## In2 Ni1 Yb1 in Cmcm, under uniaxial strain of -1% in the [010] direction
r²SCAN results
cell length a: 4.294 angstrom
length of lattice vector b: 10.18 angstrom
c: 7.548 angstrom
density ρ: 9.286 g/cc
average distance from each atom to its closest neighbor: 2.707 angstrom
minimum first-shell coordination distance d_min of In: 2.655 angstrom
measured: In2 Ni1 Yb1 (Cmcm): a = 4.307, b = 10.33, c = 7.581 Å (diffraction, on the paper's own axes)

## Co1 Ni12 Pt3 in P4/mmm
EAM (force field) results
remark: without LO-TO splitting
maximum zone-center phonon frequency (no LO-TO splitting): 304 cm^-1

## Ba1 O8 Ta3 in C2/m, fixed BaV3O8 cell
BEEF-vdW results
density of states within about 0.4 eV of the Fermi energy: 0.324 states/eV per atom

## Al1 Ga1 Hf1 Mg1 O6 in R3
HSE06 results
volume per atom: 10.1 A^3/atom

## ordered Mg0.25Cd0.75S0.5Se0.5 in R3m
PET-OMat-S (machine-learned potential) results
bulk elastic modulus: 49 GPa

## Ca1 Pb3 in Pm-3m
r²SCAN results
remark: doubtful
density of states within about 0.2 eV of the Fermi energy: 0.480 states/eV per atom
Fermi velocity averaged over the Fermi surface: 4.920 10⁵ m/s

## Cr1 N4 Ti1 V2 in P2/m
r²SCAN results
remark: doubtful
density of states within about 0.4 eV of the Fermi energy: 0.405 states/eV per atom
spin polarization P close to the Fermi level: 15.82 %
maximum site-projected spin moment: 2.485 μ_B

## calcium thioaluminate in I422, under uniaxial strain of -1.6% in the [100] direction
PBEsol results
static k value: 12.0

## ordered TiAuAl1.5Ga0.5 in Fmmm
PBEsol results
calculated VBM–CBM gap: 0.00 eV

## BeTe in F-43m, -1.2% uniaxial strain along [110]
LDA results
electron effective mass m*: 0.34 m_e

## LiH3N3C3Se3Cl in R3m
PBEsol results
harmonic mean of the directional hole effective masses: 1.021 m_e

## Al1 Cr1 Ga1 In1 O6 in R3, 120° spin-spiral state
HISS results
maximum site-projected spin moment: 2.441 μ_B
total energy with respect to the solution started from parallel spins: 0.290 meV per Cr atom